HSE06 run on NiCuAl₂ (space group Cm) finished: calculated band gap = 0.0 eV
CAM-B3LYP run on In₃PAsSb (space group Cm) finished: calculated band gap = 2.6 eV
r2SCAN run on CsZnSbBrCl₅ (space group P1) finished: calculated band gap = 3.6 eV
HSE06 run on ordered Sn₀.₂₅Si₀.₂₅Ge₀.₅ (space group P4̄m2), at 2 GPa finished: calculated band gap = 0.7 eV
HSE06 run on LaLu₃S₄F₄ (space group Imm2) finished: calculated band gap = 3.3 eV
LDA run on CuAu-ordered GaAlN2 (space group P-4m2) finished: calculated band gap = 2.9 eV
HSE06 run on SnHg₂ZnTe₄ (space group Pmm2) finished: calculated band gap = 0.4 eV
PBEsol run on ordered Hf₀.₅Zr₀.₅Se₁.₅Te₀.₅ (space group P3m1) finished: calculated band gap = 0.0 eV
r2SCAN run on ordered MgMnSe₀.₅Te₁.₅ (space group P4̄m2), cell parameters taken from Mg₂Zn₂SeTe₃ finished: calculated band gap = 0.9 eV
HSE12 run on Be₃Cd₃SeTe₅ (space group P3m1) finished: calculated band gap = 1.8 eV
r2SCAN run on C11b Cr₂Al, under uniaxial strain of +2% in the [100] direction finished: calculated band gap = 0.0 eV
WC run on YPdAu4 (space group R3m) finished: calculated band gap = 0.0 eV
HSE06 run on Zr₄PtCu (space group I422) finished: calculated band gap = 0.0 eV
HISS run on Ta₃Ru₄Cu (space group Pmmm) finished: calculated band gap = 0.0 eV
HSE06 run on K₃SH (space group Pm3̄m) finished: calculated band gap = 4.1 eV
r2SCAN run on Zr₃FeRh₂ (space group P4/mmm) finished: calculated band gap = 0.0 eV
GW (G0W0 from r2SCAN) run on ordered Rb₀.₅Cs₀.₅Au₂P (space group I4̄m2) finished: calculated band gap = 1.4 eV
r2SCAN run on ordered CsSrSb₀.₅As₀.₅ (space group P4mm) finished: calculated band gap = 1.6 eV
DD-r2SCANH run on BaRaSe₂ (space group P4/mmm), superlattice with a 1 + 1 repeat finished: calculated band gap = 3.7 eV
HSE06 run on Bi₁₂SnO₂₀ (space group I23), -3.6% [111] uniaxial strain, lateral dimensions fixed finished: calculated band gap = 3.5 eV [experimental value: unstrained Bi12SnO20 (I23): band gap = 2.86 eV (powder, 295 K, diffuse reflectance)]
r2SCAN run on WNbS2Se2 (space group P-6m2) finished: calculated band gap = 0.0 eV
PBEsol run on TiAuAl (space group P6̄2m) finished: calculated band gap = 0.0 eV
GW (G0W0 from r2SCAN) run on CsIrS₂ (space group R3m) finished: calculated band gap = 2.2 eV
PBEsol run on BaHfRuAs₂ (space group I4̄m2), cell parameters taken from BaTaRuAs₂ finished: calculated band gap = 0.0 eV